Simulation summary

## BrC3N (space group P21/m)
DSH results
calculated smallest direct gap: 6.579 eV

## BaBrS (space group Immm)
r2SCANh results
calculated smallest direct gap: 3.416 eV

## wurtzite MgTe, [1-100], [11-20] shear strain component = +5.4%
HSE03 results
calculated smallest direct gap: 2.990 eV
harmonic average of the effective mass of holes over crystal directions: 0.538 mₑ
lab value: unstrained MgTe (β, wurtzite, P63mc): band gap 3.49 eV (direct)

## Ca2Cu2O2S2Zn (space group I4/mmm), (100) biaxial strain, ε∥ = +3%, ε⊥ = 0
SCAN results
calculated smallest direct gap: 1.196 eV

## In2B2PAs3 (space group Cm), -1.5% biaxial strain in the (010) plane
HSE03 results
calculated smallest direct gap: 0.273 eV

## Li2O (space group Pnma)
DFT-HSE06 results
calculated smallest direct gap: 7.483 eV
median ħω of optical transitions: 11.38 eV

## Ba3V2O8 (space group R-3m)
LAK results
calculated smallest direct gap: 4.379 eV
lab value: optical gap 4.0 eV (rhombohedral, fundamental absorption boundary, optical absorption)

## S5Se2TeZn8 (space group P3m1), (0001) biaxial strain, ε∥ = +1.5%, ε⊥ = 0
AM05 results
calculated smallest direct gap: 0.229 eV

## N2OTaY (space group Fmmm)
DFT (LDA) results
calculated smallest direct gap: 0.957 eV
lab value: N2OTaY (alloy, Pnma): band gap 2.1 eV (diffuse reflectance)

## CH4N2Se (space group P4/nmm)
r2SCAN+D3(BJ) results
calculated smallest direct gap: 4.030 eV

## RuO4 (space group C2/c)
HSE06+D3 results
calculated smallest direct gap: 3.927 eV

## BaCs2F2SrTe2 (space group P4mm), external pressure of 3 GPa
DFT (LDA) results
calculated smallest direct gap: 1.121 eV

## AlAs7Ga2In5P (space group Pm), -3% isotropic strain within the (100) plane
DFT-HSE06 results
calculated smallest direct gap: 0.873 eV
strain-induced change in total energy: 19.80 meV atom⁻¹
average in-plane stress (tensile positive): -4.075 GPa

## C6F4I2 (space group P21/c), -2% biaxial strain in the (001) plane
HSE06+D3 results
calculated smallest direct gap: 4.063 eV

## C8H9IN2O3 (space group P-1)
HSE03+SOC results
calculated smallest direct gap: 4.033 eV

## C9H9NO2 (space group P-1), -1.2% isotropic strain within the (001) plane
HSE06+D3 results
calculated smallest direct gap: 4.086 eV
strain-induced change in total energy: 0.273 meV atom⁻¹
average in-plane stress (tensile positive): -0.325 GPa

## AgCdGaTe2Se (space group Cc), -3% biaxial strain in the (100) plane
PBEsol0 results
calculated smallest direct gap: 1.550 eV

## C3H5N9 (space group P-1), +2% isotropic strain within the (001) plane
HSE06+D3 results
calculated smallest direct gap: 4.820 eV
strain-induced change in total energy: 0.627 meV atom⁻¹
average in-plane stress (tensile positive): 0.766 GPa

## Rb2SeSnTe (space group P21/m)
DFT-HSE06 results
calculated smallest direct gap: 1.591 eV
median ħω of optical transitions: 3.994 eV

## α-GeSe (space group Pnma), +1.5% uniaxial strain parallel to [010]
GW (G0W0 from r2SCAN) results
calculated smallest direct gap: 1.441 eV
lab value: unstrained GeSe (Pnma): smallest direct gap 1.15 eV (single crystal, room-temperature absorption)

## LaSe2Tl (space group R-3m)
HSE06@PBE results
calculated smallest direct gap: 2.593 eV

## F2N2O6Zr (space group P-3m1)
HSE06+D3 results
calculated smallest direct gap: 4.608 eV

## AgO3Se (space group P21/m)
DFT-HSE06 results
calculated smallest direct gap: 2.002 eV

## CdPb3Se2Te2 (space group R3m)
DFT (LDA) results
calculated smallest direct gap: 0.585 eV